Calculated properties

| crystal | space group | expt. | functional | K0 [GPa] |
|---|---|---|---|---|
| Ba4Mn2O7 | Cmce | - | r2SCAN | 96 |
| GeIr2Te3 | P2_1 | - | r2SCAN+rVV10 | 142 |
| BiCrMoO6 | Pna21 | - | r2SCAN+U | 118 |
| CrVO4-type InVO4 | - | bulk modulus 69 GPa (CrVO4-type) | r2SCAN+U | 87 |
| ZnZrTe | P4/nmm | - | r2SCAN+rVV10 | 79 |
| orthorhombic Sb2Se3 | Pnma | bulk modulus 30 GPa (powder, pressure-volume equation of state) | r2SCAN+rVV10 | 27 |
| ordered WSe1.5S0.5 | P3m1 | - | r2SCAN+rVV10 | 55 |
| Sc2SeS2 | Immm | - | r2SCAN | 61 |
| CdZnGe2P4 | I-4 | - | r2SCAN | 79 |
| Zn3Si2O7 | P2_1 | - | r2SCAN | 73 |
| BeSeO4 | I-4 | - | r2SCAN | 34 |
| TiNi3 | P63/mmc | - | r2SCAN | 214 |
| Ag2MnO3 | P4_12_12 | - | r2SCAN+U | 101 |
| Ba2La2Ga9Al3Th2N18 | P1 | - | PBEsol | 143 |
| CdZn3Mn4S8 | P1 | - | r2SCAN | 66 |
| Li3Rh | Pnma | - | r2SCAN | 41 |
| Ti2Ta2N5 | C2/m | - | r2SCAN | 274 |
| NiGa | P6/mmm | - | r2SCAN | 147 |
| LiBiSe2 | P-3m1 | - | r2SCAN+rVV10 | 41 |
| Nb6MoB8C3 | P-3m1 | - | r2SCAN | 306 |
| DyNiCuSi2 | P4/nmm | - | r2SCAN | 138 |
| Sc4MgHfOs4 | P4/m | - | PBEsol | 147 |
| Tl2Cd3Te4 | Pnma | - | r2SCAN+rVV10 | 27 |
| MgScAlTiO6 | R3 | - | r2SCAN | 195 |
| MgAl2Se4 | I-42m | - | r2SCAN+rVV10 | 43 |
| rhombohedral BN | - | bulk modulus 33.4 GPa (rhombohedral, energy-dispersive XRD) | r2SCAN+rVV10 | 146 |
| VO2 | P2_1/c | VO2 (monoclinic M1, P21/c): bulk modulus 194 GPa (single crystal, 300 K, single-crystal XRD equation of state) | r2SCAN | 234 |
| WAlB | Cmcm | - | r2SCAN+rVV10 | 248 |
| TiNiSb | P63mc | - | r2SCAN+rVV10 | 135 |
| Zr4B6S | P6_3/mmc | - | PBEsol | 227 |
| Cu2Ta3NbO11 | Cc | - | r2SCAN+U | 187 |
| AlMoO3 | R3c | - | r2SCAN+U | 204 |